Formula, Space group, observed, Functional, Result
Pb(OH)Cl, C2/m, "density 6.1 g/cm³ (paralaurionite, monoclinic)", vdW-DF-cx, crystallographic density Dx 6.24 g/cm^3; ΔE vs. competing phases -20 meV per atom
CeCl2F6, C2, -, HSE06 hybrid DFT, calculated E_gap 2.32 eV
SrPd2Ge2, I4/mmm, -, r2SCAN+rVV10, crystallographic density Dx 7.55 g/cm^3; ΔE vs. competing phases -33 meV per atom; cohesive energy 4.53 eV per atom; density of states at the Fermi level 0.53 per eV per atom
CsAgBrCl, P4/nmm, -, r2SCAN+rVV10, crystallographic density Dx 4.47 g/cm^3; ΔE vs. competing phases 16 meV per atom; cohesive energy 3.06 eV per atom
dolomite-type BaTi(BO3)2, R-3, -, r2SCAN+rVV10, frequency of the lowest-lying optical mode 90 cm^-1; wavenumber of the highest vibrational mode at the Brillouin zone center with TO–LO splitting 1411 cm^-1; total hyperbolic bandwidth 429 cm^-1
NbPdZn2, Fm-3m, -, DFT-LDA, heat of formation -0.15 eV per atom
AgScS2, Fd-3m, -, r2SCAN+rVV10, average volume per atom 19.1 Å³ per atom
ZrI2, R3m, -, r2SCAN meta-GGA, hole effective mass in the heaviest direction 38.34 m0; VB1–VB2 splitting at the VBM 3.00 eV; minimum CB to CB+1 separation ΔE_min around the CBM 0.78 eV; closest approach in energy of the top valence band to the next lower band around the VBM 3.00 eV; average effective mass of the heavier carrier (r2SCAN) 0.62 m0; electron–hole directional contrast (r2SCAN) 12.1
MgSiS4, C2/m, -, r2SCAN+rVV10, magnetization M 0.00 μB per atom
LiAuI4, P21/c, volume 33.09 Å³/atom (diffraction), r2SCAN+D4, average volume per atom 34.0 Å³ per atom
K2Se3, Cmc21, -, HSE06 hybrid DFT, calculated E_gap 1.51 eV
Sn3PF3, R3c, -, r2SCAN meta-GGA, average volume per atom 20.9 Å³ per atom
PdAgBi4, P4/mmm, -, DFT (PBE), crystallographic density Dx 10.99 g/cm^3; ΔE vs. competing phases 71 meV per atom; cohesive energy 2.77 eV per atom; density of states at the Fermi level 0.51 per eV per atom
LaHg2, P6/mmm, -, r2SCAN meta-GGA, heat of formation -0.58 eV per atom
CaYAlO4, Cmcm, -, r2SCAN meta-GGA, magnetization M 0.00 μB per atom
NaCu3O2, Ibam, -, "an independent-particle absorption spectrum (r2SCAN, shifted to HSE06's gap)", ε∞ (IPA) 5.59; independent-particle birefringence Δn in the long-wavelength limit 0.156; independent-particle refractive index in the long-wavelength limit 2.36; difference in optical absorption threshold between polarizations 0.40 eV; calculated absorption onset offset E_onset − Eg 0.14 eV